First-principles data

formula; symmetry; system; method; remark; result; experiment
KNbO3; Amm2; -; AK13; -; "calculated widest gap near the Fermi level 2.529 eV; calculated gap between filled and empty levels 2.529 eV"; -
rhombohedral Al3Ga4P7; R3; -; r2SCAN meta-GGA; -; "lattice constant a 10.22 Å; lattice constant c 9.463 Å"; -
monoclinic Al4GaPSb4; Cm; neutral Al-site vacancy (V(Al)) (next to 4 Sb), 30-atom cell; r2SCAN meta-GGA; -; "calculated widest gap near the Fermi level 0.339 eV; calculated gap between filled and empty levels 0.000 eV"; -
tetragonal MnV2GeN; I4/mcm; -; SevenNet-0 (machine-learned potential); doubtful: it relaxed to a cell whose proportions differ from the given one's by over 8%; elastic Debye temperature 390.7 K; -
hexagonal PdPt2La3Mg3; P-62m; (10-10) surface, 19.8 Å film; PET-MAD-S 1.6 (machine-learned potential); -; surface energy 1.0 J/m²; -
monoclinic MnGeCl4; C2/m; 2D sheet, 2 layers; MS0; -; electron affinity 3.5 eV; -
orthorhombic Ir5V; Cmmm; (100) surface, 7.6 Å film; PET-MAD-S 1.6 (machine-learned potential); -; surface energy 3.2 J/m²; -
monoclinic CuLaSTe; P21/c; -; PET-MAD-S 1.6+D3(BJ) (machine-learned potential); -; volume 23 Å³ per atom; volume 23.46 Å³/atom (153 K, diffraction)
tetragonal RhFe4Ti5; P4/mmm; -; DFT (PBEsol); -; lowest optical phonon at the zone centre (negative if imaginary) 65.31 cm⁻¹; -
orthorhombic MnMg2Se3; Imm2; (100) surface, 6.3 Å film; PET-OMat-S+D3(BJ) (machine-learned potential); not the ground state; surface energy 0.7 J/m²; -
orthorhombic MoWSSe3; Pmc21; 2D sheet, 1 layer; HSE12+SOC; -; calculated band gap 2.1 eV; -
MgLa2Rh4Si3; P-4m2; neutral Rh-on-Si antisite (5-fold site), 30-atom cell, from the pure elements; r2SCAN+rVV10; doubtful: it includes the strain energy of another functional's geometry; defect formation energy 2.1 eV; -
MnFeCo20Ni2; Amm2; -; DFT (PBEsol); doubtful; "density 9.381 g/cm³; mean distance to the nearest neighbour 2.427 Å; lattice constant a 11.89 Å; lattice constant b 4.915 Å; lattice constant c 8.520 Å; mean distance from Fe to its 12 nearest neighbours 2.452 Å"; -
Y2Hf2N3; C2/m; (010) surface, 5.0 Å film; HSE06 hybrid DFT; -; density of states within about 0.2 eV of the Fermi level 0.518 states/eV per atom; -
monoclinic InCuMg4; C2/c; -; MACE-MPA-0 (machine-learned potential); -; lowest optical phonon at the zone centre (negative if imaginary) 42.93 cm⁻¹; -
MoSeTe; Imm2; sheet, 1 layer; r2SCAN+rVV10; -; energy of formation -0.4 eV per atom; -
InAl3As3Sb; Cm; (010) surface, 8.3 Å film; DFT-LDA; -; ionization potential 5.3 eV; -
orthorhombic VBiMg2O6; Cmcm; -; r2SCAN meta-GGA; -; "lattice constant a 7.909 Å; lattice constant b 12.31 Å; lattice constant c 5.447 Å"; -
cubic AlPt3; Pm-3m; substitutional Ge impurity at the Pt site (Ge(Pt)), 1 in 24; r2SCAN meta-GGA; -; density of states within about 0.4 eV of the Fermi level 0.402 states/eV per atom; -
tetragonal RhIr9Fe2; P4/mmm; neutral Rh-site vacancy (V(Rh)), 48-atom cell, from the pure elements; r2SCAN meta-GGA; doubtful: the cell may not be fully relaxed; defect formation energy 1.7 eV; -
monoclinic Nb2Ta2ZrHf; Cm; -; PET-OMat-S (machine-learned potential); -; volume 20 Å³ per atom; -
monoclinic Ta5HfC6; C2/m; neutral C interstitial (C(i)), 36-atom cell; HISS; -; density of states within about 0.4 eV of the Fermi level 0.209 states/eV per atom; -
tetragonal PtRh2V3; P4/mmm; (110) surface, 7.6 Å film; r2SCAN meta-GGA; -; surface energy 2.8 J/m²; -
orthorhombic Fe4Mn8Y; Immm; substitutional vanadium impurity at the Mn site (14-fold site), 1 in 16; DFT (PBEsol); doubtful; "density of states within about 0.4 eV of the Fermi level 1.332 states/eV per atom; spin polarisation near the Fermi level 4.70 %; net spin moment of the cell 8.156 μB; largest spin moment on one atom 1.266 μB"; -